## Ag₈Cu₈Se₃₂Sn₇WZn₈ (I4̄)
r2SCAN+rVV10 results
ΔEf: -0.40 eV atom⁻¹

## (0001) LiLuS₂ surface (R3̄m)
r2SCAN+rVV10 results
electron affinity (semilocal DFT): 2.28 eV
ionization energy (IE) calculated with a semilocal XC functional: 4.60 eV

## MgO₃₂Sr₇Ti₁₂ (Cm)
HSE06 results
mean atomic volume: 13.1 Å³/atom

## Mg3WN4 (Pmn21)
r2SCAN+rVV10 results
ΔEf: -1.10 eV atom⁻¹

## AgZn2InPo4 (I-42m)
HSE06 results
theoretical lowest direct bandgap: 0.08 eV
density ρ: 7.13 g cm⁻³
decomposition energy ΔEd (compound minus competing phases): 8 meV per atom

## Ge₂Mn₂Sm (I4/mmm)
r2SCAN results
remark: 4f moments left out
net magnetic moment μ: 0.00 Bohr magnetons per atom
observed: saturation moment per atom 0.82 μB (ThCr2Si2-type body-centred tetragonal, single crystal, SQUID magnetometry)

## BiCoO(PO4) (P21/c)
r2SCAN+U results
compression modulus: 89 GPa

## MnP-type NiSi (Pnma), (011) surface
r2SCAN results
remark: on (011), next to Si
kinetic barrier to dissociation of surface-bound NH₃ with the r2SCAN meta-GGA: 0.77 eV
r²SCAN co-adsorption energy of adjacent NH₃ fragments: -1.69 eV
r2SCAN saddle-point energy for NH₃ dissociation: -0.152 eV